Calculated properties

crystal	symmetry	system	lab value	method	remark	result
BaSr5Si2O10	Fmm2, no. 42	-1.2% biaxial strain in the (001) plane	-	rigid-ion Morse (force field)	-	energy relative to the unstrained cell 1.916 meV/atom; mean in-plane stress, positive in tension -1.668 GPa
KCdSbCl6	P312, no. 149	-2% biaxial strain in the (0001) plane	-	hybrid DFT (HSE06)	-	lowest optical phonon at the zone centre (negative if imaginary) 32.77 cm⁻¹
LuZr2N3	I4/mmm	-	-	r2SCAN+SOC	-	formation energy -2.00 eV/atom
BeZn4S4Te	R3m, no. 160	-2.4% uniaxial strain along [11-20]	-	hybrid DFT (HSE06)	-	mean transverse strain 0.663 %
VNb3	P4/mmm, no. 123	-	-	vdW-DF3-opt2	-	density of states within about 0.2 eV of the Fermi level 1.678 states/eV per atom; mean Fermi velocity 4.065 10⁵ m/s
RbLiBr2	R-3m, no. 166	-	RbLiBr2 (Cmcm): volume = 31.56 Å³/atom (diffraction)	r2SCAN0+SOC	-	volume 29.6 Å³/atom
MnVF6	R-3, no. 148	-	-	r2SCAN+rVV10	-	largest spin moment on one atom 4.160 μB
Hf3ZrO2S2	P3m1	-	-	LAK	-	density of states within about 0.2 eV of the Fermi level 0.311 states/eV per atom
Ti2PdAl3	R-3m, no. 166	-	-	PBEsol+DMFT	-	largest lasting moment of a d shell in the paramagnet 0.485 μB; largest instantaneous moment of a d shell 1.703 μB; mass enhancement of the quasiparticles 1.369
InGaAl2N3As	Pm, no. 6	-	-	DFT (LDA)	-	density of states within about 0.4 eV of the Fermi level 0.119 states/eV per atom
Ag2SiS3	Cc, no. 9	-	-	hybrid DFT (HSE06)	-	computed band gap 2.48 eV
LaZr5Al4	P4/mmm, no. 123	-	-	DFT (PBEsol)	-	formation energy -0.32 eV/atom
SnGeO4	Pmmm, no. 47	+3% uniaxial strain along [100]	-	DFT (PBEsol)	-	volume 11.0 Å³/atom
Ru2PtAl3	Cmmm	-	-	DFT (PBEsol)	-	lowest optical phonon at the zone centre (negative if imaginary) 111.4 cm⁻¹
In2AlGa3As4P2	Cm, no. 8	-	-	hybrid DFT (HSE06)	-	volume 23.8 Å³/atom
ZrCo2P2	I4/mmm	-	-	hybrid DFT (HSE06)	without LO-TO splitting	highest zone-center phonon 489 cm-1